FePO4 (Imma, orthorhombic) | r²SCAN+U | volume: 12.3 Å³/atom [expt.: FePO4 (P3121): volume = 13.66 Å³/atom (293 K, diffraction)]
Sc5HfN6 (C2/m, monoclinic) | r²SCAN | volume: 11.4 Å³/atom
InSbSe (C2/m, monoclinic) | r²SCAN+rVV10 | volume: 28.4 Å³/atom
Ba3V4O13 (C2/c, monoclinic) | r²SCAN | volume: 16.9 Å³/atom [expt.: volume = 16.68 Å³/atom (diffraction)]
BaTe3 (P-42_1m, tetragonal) | HSE | volume: 35.6 Å³/atom
zinc-blende CaS | r²SCAN | volume: 31.0 Å³/atom [expt.: CaS (Fm-3m): volume = 23.03 Å³/atom (diffraction)]
ZrCoBe (Pnma, orthorhombic) | r²SCAN | volume: 13.5 Å³/atom
Zn2GeSiP4 (I-4) | HSE | volume: 19.6 Å³/atom
Pt7Au2 (P-3m1, trigonal), treated as non-magnetic | r²SCAN+rVV10 | volume: 15.6 Å³/atom
CaAu4Cd2 (I4/mmm) | r²SCAN | volume: 20.3 Å³/atom
SrRh2Al10 (Cmcm, orthorhombic) | r²SCAN | volume: 16.5 Å³/atom
Sc3Pt2In3 (Cmcm) | r²SCAN | volume: 20.9 Å³/atom
K3Ta12O31 (Pm) | r²SCAN | volume: 13.1 Å³/atom
SrNiAl4 (Cmcm) | r²SCAN | volume: 18.6 Å³/atom
Sc2SnSe (R-3m) | r²SCAN | volume: 23.0 Å³/atom
Li4Ba3As4 (Immm, orthorhombic) | r²SCAN+rVV10 | volume: 24.0 Å³/atom